Calculated properties

1. Be2Zn3SSe4 [R3m]: PBEsol (remark: without LO-TO splitting) highest phonon wavenumber at q = 0 (without LO–TO splitting) 546 cm-1
2. NaRhSe2 [R-3m], on the lattice of NaRhS2: LDA (remark: without LO-TO splitting) highest phonon wavenumber at q = 0 (without LO–TO splitting) 288 cm-1
3. MgCd3Te4 [P3m1], under uniaxial strain of -1% in the [1-100] direction: r2SCAN (remark: without LO-TO splitting) highest phonon wavenumber at q = 0 (without LO–TO splitting) 259 cm-1
4. LaCu2BiO2Se2 [P4mm], (100) biaxial strain, ε = +1.5%: HSE06 (remark: without LO-TO splitting) highest phonon wavenumber at q = 0 (without LO–TO splitting) 437 cm-1
5. CsRbLi2S2 [P4mm]: PBEsol (remark: without LO-TO splitting) highest phonon wavenumber at q = 0 (without LO–TO splitting) 390 cm-1
6. YZrAg4 [Cmmm]: PBEsol (remark: without LO-TO splitting) highest phonon wavenumber at q = 0 (without LO–TO splitting) 191 cm-1
7. Ga4Se3S [P63mc], (0001) biaxial strain, ε = -2.4%: HSE06+D3(BJ) (remark: without LO-TO splitting) highest phonon wavenumber at q = 0 (without LO–TO splitting) 360 cm-1 [measured: unstrained Ga4Se3S (alloy, P-6m2): highest zone-centre phonon 324.9 cm⁻¹ (300 K, Raman scattering)]
8. AuPS2 [Cm], under uniaxial strain of +0.8% in the [001] direction: rVV10 (remark: without LO-TO splitting) highest phonon wavenumber at q = 0 (without LO–TO splitting) 624 cm-1
9. ZrNi2Si2 [I4/mmm], (001) biaxial strain, ε = +2.4%: PBEsol (remark: without LO-TO splitting) highest phonon wavenumber at q = 0 (without LO–TO splitting) 490 cm-1
10. Mn4GaC [I422]: HISS (remark: not the ground state; doubtful; without LO-TO splitting) highest phonon wavenumber at q = 0 (without LO–TO splitting) 496 cm-1
11. Al3VO4Cl4 [Fmm2], same cell size and shape as Sc3VO4Cl4: HSE06+D3(BJ) (remark: without LO-TO splitting) highest phonon wavenumber at q = 0 (without LO–TO splitting) 622 cm-1
12. monoclinic tungsten diphosphide, under uniaxial strain of -3% in the [100] direction: PBEsol (remark: without LO-TO splitting) highest phonon wavenumber at q = 0 (without LO–TO splitting) 527 cm-1 [measured: unstrained WP2 (C2/m): highest zone-centre phonon 508 cm⁻¹ (single crystal, Raman scattering)]
13. AlNbO4 [P2/c], +2% biaxial strain in the (100) plane: PBEsol (remark: without LO-TO splitting) highest phonon wavenumber at q = 0 (without LO–TO splitting) 818 cm-1
14. CaMgSbI [R-3m]: r2SCAN+D3(BJ) (remark: without LO-TO splitting) highest phonon wavenumber at q = 0 (without LO–TO splitting) 266 cm-1
15. CdSc2O4 [P-42m]: HSE06 (remark: without LO-TO splitting) highest phonon wavenumber at q = 0 (without LO–TO splitting) 664 cm-1
16. Sc2InSb [R-3m]: MACE-MPA-0 (machine-learned potential) (remark: without LO-TO splitting) highest phonon wavenumber at q = 0 (without LO–TO splitting) 209 cm-1